First-principles data

CsBaIrH6 (F-43m, no. 216) was studied in AK13, where its calculated smallest direct gap equals 4.393 eV.
CClN (Pmmn) (at 1.5 GPa) was studied in HSE06+D3, where its calculated smallest direct gap equals 7.442 eV.
SrPb3S4 (R-3m, no. 166) was studied in HSE06, where its calculated smallest direct gap equals 1.462 eV.
CaMg2Bi2 (P-3m1) (at 2 GPa) was studied in DSH, where its calculated smallest direct gap equals 1.260 eV.
Within N12-SX, PbHfO3 (lead hafnate) (R3m, no. 160) is found to have a calculated smallest direct gap of 4.333 eV. As measured, PbHfO3 (perovskite, Pbam) has a band gap of 3.4 eV (optical measurement).
Within PBE0, ordered In0.4Ga0.6P0.8Sb0.2 (R3m, no. 160) is found to have a calculated smallest direct gap of 1.009 eV.
In2GaAlP3Sb (Cm) (+2% biaxial strain in the (001) plane) was studied in LC-ωPBE, where its calculated smallest direct gap equals 5.299 eV, its energy relative to the unstrained cell equals 7.238 meV/atom and its mean in-plane stress, positive in tension equals 2.382 GPa.
Within HSE06, AgScPbO4 (I-4, no. 82) is found to have a calculated smallest direct gap of 2.374 eV and a hole mass (harmonic mean over directions) of 3.249 m_e.
LiBO2 (lithium metaborate) (I-42d, no. 122) was studied in HSE06, where its calculated smallest direct gap equals 9.277 eV. Experimentally, LiBO2 (P21/c) has an optical gap of 7.56 eV (vacuum-UV transmission cutoff).
Within HSE06, LaPtBi (lanthanum platinum bismuthide) (F-43m, no. 216) (lattice parameters set to ScPtBi values) is found to have a calculated smallest direct gap of 1.152 eV.
Within HSE06, LiBSe2 (I-42d) is found to have a calculated smallest direct gap of 2.860 eV.
ordered CaSe0.25Te0.75 (Cmmm, no. 65) (ε = +3% along [010], all other strain components zero) was studied in r2SCAN+SOC, where its calculated smallest direct gap equals 1.785 eV.
AlBAs2 (P-4m2, no. 115) (-1.5% (001) biaxial strain) was studied in HSE06, where its calculated smallest direct gap equals 1.226 eV, its energy relative to the unstrained cell equals 4.912 meV/atom and its mean in-plane stress, positive in tension equals -2.989 GPa.
ordered In0.25Ga0.5Al0.25Sb (P-42m, no. 111) (+1% (001) biaxial strain) was studied in CAM-B3LYP, where its calculated smallest direct gap equals 2.686 eV, its energy relative to the unstrained cell equals 1.619 meV/atom and its mean in-plane stress, positive in tension equals 0.903 GPa.
ZnHfN2 (P3m1, no. 156) (uniaxial [0001] strain of +3%) was studied in GW (G0W0@r2SCAN), where its calculated smallest direct gap equals 3.295 eV.
LiTlCd2F4Cl2 (I4mm) (at 1 GPa) was studied in RS-DDH+SOC, where its calculated smallest direct gap equals 5.785 eV.
Within LDA (VWN), CdPbSSe (P-6m2, no. 187) is found to have a calculated smallest direct gap of 0.478 eV.
Within LDA, zinc-blende beryllia is found to have a calculated smallest direct gap of 7.896 eV. In the lab, BeO (P63mc) shows a band gap of 10.6 eV.
Within GGA-PBEsol, Al3BP3Sb (Amm2, no. 38) is found to have a calculated smallest direct gap of 0.798 eV.
ordered MgS0.5Se0.5 (R-3m, no. 166) (-0.5% (0001) biaxial strain) was studied in PBEsol+D3(BJ), where its calculated smallest direct gap equals 2.690 eV.
Sr4SnTe5 (I4/mmm, no. 139) (uniaxial [001] strain of -0.75%) was studied in SG4, where its calculated smallest direct gap equals 0.793 eV.
Sn2GeSe6 (R-3, no. 148) was studied in HSE06+D3(BJ), where its calculated smallest direct gap equals 1.186 eV.
rock-salt magnesium selenide (uniaxial [111] strain of -2%) was studied in HSE06, where its calculated smallest direct gap equals 3.510 eV, its energy relative to the unstrained cell equals 2.970 meV/atom and its uniaxial stress, positive in tension equals -2.288 GPa. Experimentally, unstrained MgSe (zincblende, F-43m) has a band gap of 4.0 eV.
Within HISS, Ca3Mg2Cu2As4 (P-3m1, no. 164) is found to have a calculated smallest direct gap of 1.867 eV and a hole mass (harmonic mean over directions) of 0.193 m_e.